cubic double perovskite Ba₂ScTaO₆
functional: PET-MAD-S 1.6 (machine-learned potential)
atomic volume: 14.0 Å³/atom

SrAg2S2 (space group P-3m1)
functional: PBEsol
atomic volume: 21.3 Å³/atom

B19 TiPd, biaxial ε∥ = -1.2%, (100) plane
functional: BEEF-vdW
atomic volume: 15.7 Å³/atom
experimental value: unstrained TiPd (Pm-3m): volume 16.08 Å³/atom (diffraction)

KY₂NbO₆ (space group C2/m)
functional: PBEsol
atomic volume: 13.7 Å³/atom

TlPF₆ (thallium(I) hexafluorophosphate) (space group R3̄m)
functional: HSE06
atomic volume: 16.1 Å³/atom
experimental value: TlPF6 (Pa-3): volume 15.64 Å³/atom (diffraction)

ordered Mg₀.₇₅Hg₀.₂₅Te (space group P4̄3m), pressure: 2 GPa
functional: PET-OMat-S (machine-learned potential)
atomic volume: 33.3 Å³/atom

HgSnBiAs (space group I212121)
functional: PBEsol
atomic volume: 32.5 Å³/atom

CaCu2SiS4 (space group I-42m)
functional: HSEsol
atomic volume: 19.3 Å³/atom

Ba₃CoO₆ (space group C2/m)
functional: PBEsol
atomic volume: 15.4 Å³/atom

ordered GeS₀.₂Se₀.₂Te₀.₆ (space group Cm), biaxial ε∥ = +1%, (001) plane
functional: PET-OMAD-S (machine-learned potential)
atomic volume: 24.4 Å³/atom

Ga₃P₂Sb (space group I4̄m2), biaxial ε∥ = +1.6%, (001) plane
functional: r2SCAN
atomic volume: 23.3 Å³/atom

Cd₅OTe₄ (space group I4̄m2)
functional: r2SCAN
atomic volume: 30.0 Å³/atom

Sn2GeSi5 (space group Pmm2)
functional: PET-OMat-S (machine-learned potential)
atomic volume: 24.2 Å³/atom

Ge₃STe₂ (space group Cm)
functional: PET-OMat-S (machine-learned potential)
atomic volume: 26.2 Å³/atom

ordered Mg₀.₅Cd₀.₂₅Hg₀.₂₅Se (space group Pm), biaxial ε∥ = +1%, (100) plane
functional: PBEsol
atomic volume: 28.4 Å³/atom

Ti2PtPdGa2 (space group P-6m2)
functional: PBEsol
atomic volume: 14.9 Å³/atom